## AcF$_{2}$I (P$\bar{3}$m1), -1.6% uniaxial strain along [1-100]
rVV10 results
volume: 24.2 Å^3/atom

## lithium gallium rhodium oxide Li$_{2}$GaRhO$_{4}$ (P2/m)
HSE06 results
volume: 9.1 Å^3/atom

## ordered Sn$_{0.25}$Ge$_{1.75}$C (P3m1)
GFN1-xTB (tight binding) results
volume: 16.5 Å^3/atom

## SrMgCd5 (I-4m2)
r2SCAN results
volume: 23.7 Å^3/atom

## Pt (Fm$\bar{3}$m), +2.25% biaxial strain in the (111) plane
PET-OMAD-S (machine-learned potential) results
volume: 15.2 Å^3/atom
expt.: unstrained Pt (Fm-3m): volume 15.08 Å³/atom (diffraction)

## CaPt3P (P4mm)
HSE06 results
volume: 17.4 Å^3/atom

## AlBSb$_{2}$ (P$\bar{4}$m2)
r2SCAN results
volume: 23.7 Å^3/atom

## radium cadmium antimonide RaCd$_{2}$Sb$_{2}$ (P$\bar{3}$m1), at 6 GPa
PET-MAD-S 1.6 (machine-learned potential) results
volume: 30.4 Å^3/atom

## intermetallic NbTa$_{2}$W$_{3}$ (P$\bar{3}$m1)
r2SCAN+SOC results
volume: 16.8 Å^3/atom

## copper lead chloride Cu$_{2}$PbCl$_{6}$ (R3)
rVV10 results
volume: 25.1 Å^3/atom

## ZnSc$_{2}$GeO$_{6}$ (R$\bar{3}$)
HSE06 results
volume: 10.8 Å^3/atom

## WPd4 (I4/mmm)
r2SCAN results
volume: 15.0 Å^3/atom

## GaIn$_{5}$As$_{2}$Sb$_{4}$ (C2)
PBEsol results
volume: 31.3 Å^3/atom

## TiVCN (R3m), at 5 GPa
GFN1-xTB (tight binding) results
volume: 8.6 Å^3/atom

## intermetallic Ba$_{2}$Ag$_{2}$In (Immm)
r2SCAN results
volume: 31.6 Å^3/atom

## Ti2Pt2NiCuAl2 (P-4m2)
PBEsol results
volume: 13.9 Å^3/atom